rev-vdW-DF2 gives trigonal Ga<sub>3</sub>AlB<sub>2</sub>N<sub>6</sub> (space group P3m1, #156) a lattice constant a of 2.941 angstrom, a c-axis length of 15.60 angstrom, a volumetric mass density of 4.858 g/cm^3 and a mean distance to the closest neighbouring atom of 1.802 angstrom. r²SCAN predicts that WMo7N8 (space group Cm) (+1.5% biaxial strain in the (010) plane) has an atomic volume of 10.3 Å³ per atom. PET-OMAD-S (machine-learned potential) gives NiAs-type RhTe an elastic tensor component C<sub>44</sub> of 35.74 GPa. WC gives GeSi5 (space group P3m1) (+2% biaxial strain in the (0001) plane, other dimensions held) a calculated E<sub>g</sub> of 0.30 eV. PBE+D3(BJ) predicts that cinnabar-type HgSe (space group P3221) (+2.25% biaxial strain in the (0001) plane) has a strain energy of 2.901 meV atom⁻¹ and a mean in-plane normal stress in the tension-positive convention of 0.757 GPa. PBEsol gives tetragonal Na<sub>4</sub>IrO<sub>4</sub> (space group I4/m, #87) (remark: without LO-TO splitting) a highest Γ-point phonon frequency of 706 cm^-1. PBE predicts that W2Co9Ni12B6 (space group Fm-3m) has a net spin moment of 0.24 Bohr magnetons per atom. PET-OMat-S (machine-learned potential) gives hexagonal Mn<sub>6</sub>GaBi (space group P-6m2, #187) a lowest ω<sub>opt</sub>(Γ) (< 0 if imaginary) of 85.24 cm^-1. SevenNet-0 (machine-learned potential) predicts that orthorhombic NaLaZr<sub>2</sub>O<sub>6</sub> (space group Pmm2, #25) has a bulk modulus B of 125 GPa. PBEsol predicts that mullite-type Bi<sub>2</sub>Al<sub>4</sub>O<sub>9</sub> has an atomic volume of 11.9 Å³ per atom. In experiments on it, the volume is 11.91 Å³/atom (300 K, diffraction). LDA predicts that monoclinic PtBrCl (space group Cc, #9) (+1.5% biaxial strain in the (010) plane) has a calculated E<sub>g</sub> of 0.52 eV. r²SCAN predicts that cubic GeFe<sub>2</sub>O<sub>4</sub> (space group Fd-3m, #227) (+2.4% biaxial strain in the (110) plane) has a calculated E<sub>g</sub> of 0.00 eV. Experiment gives unstrained GeFe2O4 (spinel, Fd-3m) an optical gap of 2.3 eV (single crystal, approximate, optical absorption edge). LDA predicts that a two-dimensional structure of Sn<sub>3</sub>Ge<sub>5</sub>S<sub>4</sub>Se<sub>4</sub> (+2% biaxial strain in its plane) has a direction-averaged hole mass m<sub>h</sub> (harmonic mean) of 0.264 m0. GFN1-xTB (tight binding) gives monoclinic GeSi<sub>2</sub>N<sub>4</sub> (space group P2<sub>1</sub>/m, #11) (-1% uniaxial strain along [010]) an atomic volume of 11.8 Å³ per atom. LDA predicts that orthorhombic In<sub>2</sub>AlP<sub>3</sub> (space group Imm2, #44) has a calculated E<sub>g</sub> of 1.17 eV. PET-MAD-S 1.6+D3(BJ) (machine-learned potential) gives cubic KNaGeF<sub>6</sub> (space group F-43m, #216) (-1.5% biaxial strain in the (001) plane, other dimensions held) (remark: without LO-TO splitting) a highest Γ-point phonon frequency of 643 cm^-1.